formula, space group, system, method, remark, result, lab value
AlAs6B5, P-6m2, -, LDA, -, formation enthalpy 0.64 eV/atom, -
AgMgN, P6_3/mmc, -, PBE, -, V/N 14.7 Å3/atom, -
CHfSnTa, P3m1, -, PBEsol, -, V/N 19.0 Å3/atom, -
CuAu-ordered GaAlN2, P-4m2, -1% uniaxial strain along [001], PET-OMat-S (machine-learned potential), -, min. optical phonon freq. at Γ (imag. as negative) 252.9 cm⁻¹, -
Ba2NbSnO6, P4/mmm, -, r2SCAN, -, V/N 14.3 Å3/atom, -
PdTaNbS6, Cm, +1.5% uniaxial strain along [010], PBE+D3(BJ), -, a-axis length 11.51 Å; b-axis length 3.288 Å; c 9.796 Å; density 5.646 g/cc; average nearest-neighbour interatomic distance 2.401 Å; shortest bond length from Ta to its first coordination sphere 2.481 Å, -
CaPd5, P6/mmm, +1.6% biaxial strain in the (0001) plane, PBE, -, DOS near E_F (about ±0.2 eV) 0.951 states/eV per atom; E(ε) − E(0) 5.337 meV per atom; avg. in-plane stress (+ = tension) 2.784 GPa, -
δ-titanium dihydride, Fm-3m, -, LDA, -, V/N 6.8 Å3/atom, volume 7.42 Å³/atom (diffraction)
Cs3ZnBr5, I4/mcm, -4.5% biaxial strain in the (001) plane, r2SCAN, -, electron effective mass 0.42 m_0, -
anatase HfO2, I41/amd, -1% biaxial strain in the (001) plane, PBE, -, min. optical phonon freq. at Γ (imag. as negative) 115.5 cm⁻¹; average ε_∞ 4.071, unstrained HfO2 (phase not stated): electronic permittivity 4 (from refractive index squared)
NiNb2O6, P-1, -, PBEsol, -, density 5.199 g/cc; average nearest-neighbour interatomic distance 1.842 Å; a-axis length 4.974 Å; b-axis length 7.367 Å; c 9.142 Å; mean first-shell distance at the Nb site 1.873 Å, -
Ge2ZrHfO6, P4/mmm, -, PBE, doubtful, electron effective mass 0.29 m_0, -
CCrNTi, R3m, -, PBEsol, not the ground state, total magnetic moment per atom 0.38 μ_B/atom, -
K2WF4Cl2, P4/mmm, -, MACE-MPA-0 (machine-learned potential), -, V/N 21.8 Å3/atom, -
TbSmNi17, R3m, -, PBE, -, formation enthalpy -0.19 eV/atom, -
HfSi4TaTi2, Pmmm, -, PET-MAD-S 1.6 (machine-learned potential), without LO-TO splitting, highest phonon wavenumber at q = 0 (without LO–TO splitting) 391 cm⁻¹, -
AlN2Ti, P3m1, -, PET-OMat-S (machine-learned potential), without LO-TO splitting, highest phonon wavenumber at q = 0 (without LO–TO splitting) 728 cm⁻¹, -
O6SnSrTi2, P4mm, -, PBEsol, -, density 5.464 g/cc; average nearest-neighbour interatomic distance 2.013 Å; a-axis length 3.873 Å; c 8.065 Å; average distance from the Sn site to its 12 nearest neighbors 2.799 Å, -
ordered W0.125Mo0.875N, P3m1, -, WC, -, DOS near E_F (about ±0.4 eV) 0.405 states/eV per atom, -
Co4CuNi3, Pmmm, "ε_[010] = +3%, uniaxial", LDA, -, "DOS near E_F (about ±0.2 eV) 1.181 states/eV per atom; degree of spin polarisation around E_F -70.42 %; highest spin moment of any atom 1.647 μ_B; E(ε) − E(0) 5.971 meV per atom; σ (uniaxial, tension positive) 6.615 GPa", -
CuInW2O8, P2, +2% uniaxial strain along [001], WC, -, computed E_g (direct) 0.629 eV, -
ordered Mg0.5Zn0.5Se, R3m, -, LDA (VWN), -, electron effective mass 0.12 m_0, -
C3Fe17Sc2, R-3m, "ε_[0001] = +1.2%, uniaxial", revPBE, -, DOS near E_F (about ±0.4 eV) 1.010 states/eV per atom; degree of spin polarisation around E_F -7.52 %; highest spin moment of any atom 2.350 μ_B, -
Ba2HfTe4, I4/mmm, (001) in-plane biaxial strain of +0.8%, PBEsol, -, a-axis length 5.534 Å; c 17.16 Å; density 6.090 g/cc; average nearest-neighbour interatomic distance 2.962 Å; shortest bond length from Te to its first coordination sphere 2.767 Å; longest Te–X distance (X = first-shell neighbor) 2.872 Å, -
zinc-blende ZnTe, -, -, GLLB-SC, -, computed E_gap 2.11 eV, band gap 2.26 eV
Co2Fe5Ni3, P4/mmm, [001]–[110] shear strain: +2.25%, PBEsol, -, DOS near E_F (about ±0.2 eV) 0.942 states/eV per atom; degree of spin polarisation around E_F -29.03 %; highest spin moment of any atom 2.548 μ_B; E(ε) − E(0) 2.293 meV per atom; shear stress component 2.945 GPa, -
ordered Si0.5Ge0.5, P-6m2, -, GFN1-xTB (tight binding), doubtful: the gap is so narrow that the bands may be crossed or inverted, computed E_g (direct) 0.432 eV, -
Ni3In2, R-3m, -, PBE, -, DOS near E_F (about ±0.2 eV) 0.505 states/eV per atom, -
ordered W0.5Mo0.5S2, -, "sheet, +6% in-plane uniaxial strain perpendicular to the shortest lattice vector", PBE, -, EA 4.37 eV, -
CaPb, I4/mmm, at the lattice parameters of CaIn, PBEsol, -, average nearest-neighbour interatomic distance 3.299 Å; average distance from the Pb site to its 10 nearest neighbors 3.356 Å, -
LaRh3B, Pm-3m, +0.75% uniaxial strain along [001], MACE-MPA-0 (machine-learned potential), -, "E(ε) − E(0) 0.513 meV per atom; σ (uniaxial, tension positive) 1.391 GPa", -
NbTi3O8, Immm, -, PET-OMat-S (machine-learned potential), -, Hill shear modulus 97.58 GPa; polycrystalline Young's modulus (Hill) 253.1 GPa, -